Crystal & Space group & Case & Functional & Remark & Result & measured \\
\hline
Al5InP2As4 & P3m1 & +1% uniaxial strain along [1-100] & DFT-HSE06 & - & theoretical smallest direct gap 1.979 eV; directional harmonic mean hole mass ⟨1/m_h*⟩⁻¹ 0.319 m₀; strain-induced change in total energy 0.822 meV atom⁻¹; uniaxial stress (tension positive) 1.133 GPa & - \\
N & R-3c & - & HSE06+D3 & doubtful: the pseudopotential, basis or grid may have caused an error & theoretical smallest direct gap 9.628 eV & N2 (Pa-3): optical gap 8.5 eV (film, 6 K, VUV absorption) \\